Ti-Cu-Al compound TiCuAl₂ [P4/mmm, #123] | PET-OMat-S (machine-learned potential) | bulk modulus K 114 GPa
ordered Mg₀.₅Zn₀.₅Te [Pmc2₁, #26], +1.2% isotropic strain within the (100) plane | r²SCAN (remark: without LO-TO splitting) | maximum zone-center phonon frequency (no LO-TO splitting) 256 cm^-1
CdHgZn2S4 [P-42m] | GLLB-SC | electron effective mass 0.15 m_e
Zr2CuZn6 [P6/mmm], on the lattice of Zr2AgZn6 | SG4 | density of states within about 0.2 eV of the Fermi energy 0.483 states/eV per atom
ordered AgGaS₁.₅Te₀.₅ [C2, #5], +1.5% isotropic strain within the (010) plane | HSE (remark: without LO-TO splitting) | maximum zone-center phonon frequency (no LO-TO splitting) 339 cm^-1
ordered GeS₁.₅Te₀.₅ [P3m1, #156] | HSE | density of states within about 0.2 eV of the Fermi energy 0.285 states/eV per atom
Cs2LiInCl6 [P-3m1], -0.75% uniaxial strain along [1-100] | HSE (remark: without LO-TO splitting) | maximum zone-center phonon frequency (no LO-TO splitting) 325 cm^-1 [experiment: unstrained Cs2LiInCl6 (R-3m): highest zone-centre phonon = 321 cm⁻¹ (powder, Raman)]
Ag-Al compound AgAl₃ [Pmmm, #47] | r²SCAN (remark: doubtful) | avg. Fermi velocity v_F 11.96 10⁵ m/s